Calculated properties

[r2SCAN] ReLaK2N4 (#82): calculated minimum vertical band gap = 2.438 eV
[HISS+SOC] BiNbO4 (bismuth niobate) (#15), (010) surface, 11.2 Å thick: calculated minimum vertical band gap = 3.997 eV; vs expt.: bulk BiNbO4 (P-1): band gap 3.36 eV (powder, diffuse reflectance)
[HSE06+D3] GaTeSiAs (#156), sheet, 2 monolayers (remark: doubtful): calculated minimum vertical band gap = 1.518 eV
[WC] Cu2SiSeTe2 (Cmc21): calculated minimum vertical band gap = 0.516 eV
[HISS] GaZn2NO2 (#36): calculated minimum vertical band gap = 3.448 eV, directional harmonic mean hole mass ⟨1/mh*⟩⁻¹ = 0.714 m_e
[r2SCAN] (100)-oriented mixed-valence perovskite AuCsBr3 surface, 11.5 Å thick: calculated minimum vertical band gap = 1.122 eV; vs expt.: bulk AuCsBr3 (I4/mmm): band gap 1.6 eV
[MS0] CuGa2AsTe2 (I-4m2), (100) surface, 4.2 Å film: calculated minimum vertical band gap = 0.369 eV
[HSE06] Pb2SrCs2Se4 (#12): calculated minimum vertical band gap = 1.734 eV
[HSE12] MgSnF6 (magnesium hexafluorostannate) (#148), (11-20) surface, 5.3 Å thick (remark: doubtful: the cells may differ in a second way, such as a distortion that only some of them made, so their differences needn't come from the stated change): calculated minimum vertical band gap = 8.270 eV
[HSE06] KNaCdSnS4 (I-4), (100) surface, 17.4 Å film: calculated minimum vertical band gap = 2.936 eV
[HSE12+SOC] Ge5S2Se2Te (R3m), (11-20) surface, 7.8 Å film: calculated minimum vertical band gap = 1.626 eV
[HSE06+D3] Ti2PdS6 (P-1), sheet, 3 layers: calculated minimum vertical band gap = 1.318 eV
[r2SCAN] Tl2Se3 (thallium(III) selenide) (#15): calculated minimum vertical band gap = 1.031 eV
[HISS+SOC] (010)-oriented GaCdAgTe3 surface (#8), 6.7 Å thick: calculated minimum vertical band gap = 2.020 eV
[HSE06] (100)-oriented ordered Hf0.5Ti0.5S2 surface (#4), 5.8 Å thick: calculated minimum vertical band gap = 0.854 eV
[HSE06] (11-20)-oriented Zn2HgS3 surface (#160), 7.8 Å thick: calculated minimum vertical band gap = 2.721 eV